## Pt₃Ni₅ (C2/m, #12)
r2SCAN results
lattice constant a: 11.16 Å
lattice constant b: 2.658 Å
lattice constant c: 8.760 Å

## wurtzite magnesium telluride, magnesium-site molybdenum (Mo_Mg), 1 in 24
r2SCAN results
lattice constant a: 4.593 Å
lattice constant c: 7.400 Å
mean distance from the doped site to its 4 nearest neighbours: 2.811 Å
change in volume per atom: -0.027 %

## Zr4AlN2 (Cmcm), P substituting for N, 12.5% P
r2SCAN results
lattice constant a: 3.417 Å
lattice constant b: 11.33 Å
lattice constant c: 11.86 Å
mean distance from the doped site to its 6 nearest neighbours: 2.498 Å
change in volume per atom: 3.457 %

## Mo₂FeB₂ (molybdenum iron boride) (P4/mbm, #127)
PBEsol results
lattice constant a: 5.703 Å
lattice constant c: 3.137 Å
experiment: a = 5.782, c = 3.148 Å (Si2U3 type)

## Hf3ZrS2Se6 (P3m1)
r²SCAN+D3(BJ) results
lattice constant a: 3.734 Å
lattice constant c: 24.46 Å

## Mn3Ga (P21/m), Ge substituting for Ga, 1 in 8
PBEsol results
remark: doubtful
lattice constant a: 5.040 Å
lattice constant b: 4.146 Å
lattice constant c: 5.231 Å
mean distance from the doped site to its 12 nearest neighbours: 2.557 Å
change in volume per atom: 0.021 %

## RbBrCl₂ (R3̄m, #166), bromine-site tellurium (Te_Br), 1 in 12
r2SCAN results
lattice constant a: 6.052 Å
lattice constant c: 11.71 Å
mean distance from the doped site to its 2 nearest neighbours: 2.565 Å
change in volume per atom: 0.733 %

## orthorhombic gadolinium nickelate
PBEsol results
lattice constant a: 5.453 Å
lattice constant b: 7.410 Å
lattice constant c: 5.202 Å
density: 8.340 g/cm³
mean distance to the nearest neighbour: 1.996 Å
shortest distance between two atoms: 1.912 Å
experiment: a = 5.49, b = 7.512, c = 5.26 Å (powder, 303 K, synchrotron X-ray diffraction, on the paper's own axes)

## ZrTi₂N (Cmmm, #65)
r2SCAN results
lattice constant a: 4.663 Å
lattice constant b: 8.490 Å
lattice constant c: 3.058 Å

## ScPd₂Cu (Fmmm, #69)
r2SCAN results
lattice constant a: 5.754 Å
lattice constant b: 5.755 Å
lattice constant c: 7.361 Å
density: 8.757 g/cm³
mean distance to the nearest neighbour: 2.743 Å
mean distance from Sc to its 12 nearest neighbours: 2.788 Å

## SrUSe₂O₈ (P1̄, #2)
PBEsol results
lattice constant a: 5.697 Å
lattice constant b: 6.775 Å
lattice constant c: 11.27 Å
experiment: a = 5.672, b = 6.763, c = 11.262 Å (single crystal, 193 K, single-crystal X-ray diffraction, on the paper's own axes)

## CaRuRhC₂ (I4̄m2, #119), ruthenium-site manganese (Mn_Ru), 1 in 5
r2SCAN results
lattice constant a: 3.712 Å
lattice constant c: 10.08 Å
mean distance from the doped site to its 4 nearest neighbours: 1.919 Å
change in volume per atom: -1.075 %

## B-divanadium pentoxide (C2/c, #15), vanadium-site cobalt (Co_V), 1 in 8
HSE06 results
lattice constant a: 11.74 Å
lattice constant b: 4.676 Å
lattice constant c: 5.334 Å
mean distance from the doped site to its 3 nearest neighbours: 1.796 Å
change in volume per atom: -0.867 %

## Rh₄SiP (R3̄m, #166), phosphorus-site antimony (Sb_P), 1 in 4
r2SCAN results
lattice constant a: 3.970 Å
lattice constant c: 19.34 Å
mean distance from the doped site to its 8 nearest neighbours: 2.542 Å
change in volume per atom: 3.625 %

## ordered HgS₀.₁₂₅Te₀.₈₇₅ (Fmm2, #42)
r2SCAN results
lattice constant a: 9.192 Å
lattice constant b: 18.38 Å
lattice constant c: 12.94 Å

## SrSi2-type barium silicide, silicon-site nitrogen (N_Si), 6.25% N
r2SCAN results
lattice constant a: 6.667 Å
mean distance from the doped site to its 3 nearest neighbours: 1.978 Å
change in volume per atom: -3.220 %